Calculated properties

Within PET-MAD-S 1.6 (machine-learned potential), Mo3PtSe3STe4 (Cm) is found to have a Hill shear modulus of 31.25 GPa, an aggregate Young's modulus Y (VRH) of 80.51 GPa, a highest phonon frequency at q = 0 for the cell used in the calculation of 412.2 cm⁻¹, an enthalpy of mixing ΔH_mix from the R3m end members Mo3PtS4Te4 and Mo3PtSe4Te4 of 0.892 meV atom⁻¹, a ν_VRH of 0.288 and a longitudinal wave speed cL in a polycrystal of 3.725 km s⁻¹.

CdGaBiTe (Cm) was studied in r2SCAN, where its calculated band gap equals 0.00 eV.

CaScCu2Ge2 (P-3m1) was studied in MS1, where its mean density of states in a window of roughly ±0.4 eV centred on EF equals 0.339 states/eV per atom.

A Pd_Ag^{×} center in CaPd2Ag4 (I4/mmm) (pure-element reservoirs, 28-atom supercell) was studied in vdW-DF3-opt1 (remark: doubtful: it includes the strain energy of another functional's geometry), where its formation energy E_f equals -0.22 eV.

Within QSGW, Li2MgZrSeS3 (Pm) is found to have a calculated band gap of 1.98 eV.

Within PBEsol, a (110) slab of TiMnRuSn (F-43m) (8.7 Å thick) is found to have a mean density of states in a window of roughly ±0.2 eV centred on EF of 0.602 states/eV per atom, a degree of spin polarisation around EF of -42.47 % and a maximum local spin moment of 3.358 Bohr magnetons.

A (100) slab of Sr2Pd2Al (Fdd2) (5.1 Å thick) was studied in PBEsol, where its work function Φ equals 2.89 eV.

Within HISS, the (11-20) surface of CsRbZn2P2 (P-3m1) (6.1 Å film) is found to have an electron affinity of 2.07 eV.

Within LDA, a (110) slab of Y3ScAg2 (P4/mmm) (10.0 Å thick) (remark: doubtful: it includes the strain energy of another functional's geometry) is found to have a surface energy σ of 1.12 J/m^2.

Y7AuO12 (P1) (intermediate pair configuration) was studied in PBE0, where its calculated width of the largest electronic gap close to EF equals 4.145 eV and its calculated electronic gap between occupied and empty levels equals 4.145 eV.

A (100) slab of VBiO3 (Pnma) (11.2 Å thick) was studied in PBEsol, where its mean density of states in a window of roughly ±0.2 eV centred on EF equals 0.595 states/eV per atom, its degree of spin polarisation around EF equals 86.32 % and its maximum local spin moment equals 1.518 Bohr magnetons.

Within r2SCAN, ScAuAgGa (F-43m) is found to have a mean density of states in a window of roughly ±0.2 eV centred on EF of 0.350 states/eV per atom and a ⟨vF⟩ of 6.770 10⁵ m/s.

A (11-20) slab of cobalt antimonate (P-31m) (10.4 Å thick) was studied in HSE06 (remark: not the ground state), where its calculated band gap equals 1.76 eV. When bulk CoSb2O6 (P42/mnm) is measured, the optical gap is 1.82 eV (powder, UV-visible spectroscopy).

A (100) slab of ScGeTe (≈10-Å-thick layer with the outermost Te substituted by Se, indices in the ordered crystal's lattice basis) was studied in HSE06, where its work function Φ equals 4.12 eV.

Within PBEsol, a Co_Ni center in nickel aluminate (Fd-3m) (25% Co-doped) is found to have a degree of spin polarisation around EF of -99.94 %, a net spin magnetisation per cell of 9 Bohr magnetons and a maximum local spin moment of 2.477 Bohr magnetons.

Within r2SCAN+rVV10, a Hf_Nb center in C14 NbCo2 (1 in every 12 substituted) is found to have a mean density of states in a window of roughly ±0.4 eV centred on EF of 1.176 states/eV per atom, a degree of spin polarisation around EF of -19.32 %, a net spin magnetisation per cell of 42.23 Bohr magnetons and a maximum local spin moment of 1.781 Bohr magnetons.